Simulation summary

PET-OMat-S (machine-learned potential) run on HfNbO4 (R-3m), -1% biaxial strain in the (0001) plane finished: cell volume per atom = 10.7 Å³ per atom
PBEsol run on ZrSi3C4 (R3m) finished: cell volume per atom = 11.8 Å³ per atom
RPBE+D3 run on ordered AlSe0.25S0.75 (P-3m1), P-3m1 order with 17% unlike pairs finished: cell volume per atom = 22.8 Å³ per atom
BLYP run on Cu (Fm-3m), at 6 GPa finished: cell volume per atom = 11.9 Å³ per atom [experiment: Cu (Fm-3m) at ambient pressure: volume = 11.79 Å³/atom (293 K, diffraction)]
PBE+D3(BJ) run on NaInO2 (R-3m) finished: cell volume per atom = 15.7 Å³ per atom
r2SCAN run on AlB2-type YB2, -1% biaxial strain in the (0001) plane finished: cell volume per atom = 12.0 Å³ per atom [experiment: unstrained YB2 (P6/mmm): volume = 12.12 Å³/atom (diffraction)]
PBEsol run on Cs2CuO2 (I4/mmm) finished: cell volume per atom = 25.1 Å³ per atom [experiment: volume = 23.03 Å³/atom (diffraction)]
PET-OMAD-S (machine-learned potential) run on Al2B3N5 (C2), +3% biaxial strain in the (001) plane finished: cell volume per atom = 7.9 Å³ per atom
PET-OMat-S (machine-learned potential) run on PbAs2S4 (Pnma), at 8 GPa finished: cell volume per atom = 19.8 Å³ per atom [experiment: PbAs2S4 (Pnma) at ambient pressure: volume = 23.16 Å³/atom (diffraction)]
CHGNet 0.3.0 (machine-learned potential) run on VRuO4 (Cmmm) (remark: doubtful: it relaxed to a cell whose proportions differ from the given one's by over 8%) finished: cell volume per atom = 10.7 Å³ per atom
r2SCAN run on Ga2AlSbAs2 (P3m1), -3% uniaxial strain along [11-20] finished: cell volume per atom = 24.6 Å³ per atom
SevenNet-l3i5 (machine-learned potential) run on perovskite MgGeO3 (Pnma), +1% biaxial strain in the (001) plane finished: cell volume per atom = 9.7 Å³ per atom [experiment: unstrained MgGeO3 (C2/c): volume = 10.88 Å³/atom (293 K, diffraction)]
PBE+D3 run on InNa2AgO2 (I4mm) finished: cell volume per atom = 17.4 Å³ per atom
MACE-MPA-0 (machine-learned potential) run on ordered SrHf0.5Ti0.5O3 (I4/m) finished: cell volume per atom = 13.1 Å³ per atom
MACE-MPA-0 (machine-learned potential) run on ordered Ba0.5Sr0.5TiO3 (R3m), -2.4% biaxial strain in the (0001) plane finished: cell volume per atom = 12.4 Å³ per atom
PBEsol run on Y2CoAl8 (P4/mmm) finished: cell volume per atom = 17.8 Å³ per atom